| Compound | Space group | Case | Functional | Remark | Result | lab value |
|---|---|---|---|---|---|---|
| ScIn5N6 | R3 | C_N defect (site 3 of 4), 1 in every 12 substituted | PBEsol | doubtful: the moment doesn't fit the electron count, so bands are partly filled on this k-mesh | net spin moment of the cell 0.750 μB; largest spin moment on one atom 0.314 μB | - |
| AuYS2 | P3m1 | (11-20) face, 6.6 Å thick film | revPBE | - | ionization potential 3.86 eV | - |
| AuInO2 | R-3m | neutral Au_In defect, 28-atom cell, chemical potentials of the pure elements | MACE-MPA-0 (machine-learned potential) | - | formation energy 4.45 eV | - |
| orthorhombic magnesium silicon nitride | Pna2_1 | Ga_Si defect, 1 in every 8 substituted | MACE-MPA-0 (machine-learned potential) | - | substitution energy 3.15 eV | - |
| fluorite-type CoSi2 | Fm-3m | Bi substituting for Si, 1 in 16 | LDA | - | lattice constant a 5.355 Å; mean distance from the doped site to its 4 nearest neighbours 2.433 Å; change in volume per atom 4.697 % | - |
| B20 RuGe | - | - | PET-MAD-S 1.6+D3(BJ) (machine-learned potential) | - | volume 14.2 Å³ per atom | - |
| ordered In0.5Al0.5Sb | Cm | - | PET-OMat-S (machine-learned potential) | - | volume 26.1 Å³ per atom | - |
| SnPb3Se2Te2 | C2/m | (100) surface, 21.6 Å film | PET-OMat-S (machine-learned potential) | - | surface energy 0.26 J/m² | - |
| Al4C2Si | R-3m | (11-20) face, 8.9 Å thick film | vdW-DF-cx | - | work function 4.01 eV | - |
| iron monoboride (FeB) | Pnma | - | r2SCAN | - | density of states within about 0.4 eV of the Fermi level 0.479 states/eV per atom; spin polarisation near the Fermi level -42.22 %; largest spin moment on one atom 2.185 μB | ordered moment = 1.1 μB (for Fe, 4 K, magnetisation) |
| Hf2ZrTiS8 | P2/m | two-dimensional crystal, 3 layers thick | PBE+D3(BJ) | doubtful | mean electron effective mass 0.53 electron masses | - |
| Ga3AlP3As | R3m | (11-20) surface, 9.7 Å film | vdW-DF-C09 | - | ionization potential 5.22 eV | - |
| GaInAsSb | P3m1 | (11-20) face, 8.6 Å thick film | PBEsol | - | computed band gap 1.08 eV | - |
| TaNbAsP | Imm2 | (010) surface, 10.2 Å film | PBEsol | - | surface energy 2.79 J/m² | - |
| ordered CdS0.5Se0.5 | P4/mmm | - | PBEsol+D3(BJ) | doubtful: it includes the strain energy of another functional's geometry | formation energy -0.53 eV per atom | - |
| WTaGeSi3 | P4mm | - | revTPSS | - | density of states within about 0.4 eV of the Fermi level 0.234 states/eV per atom | - |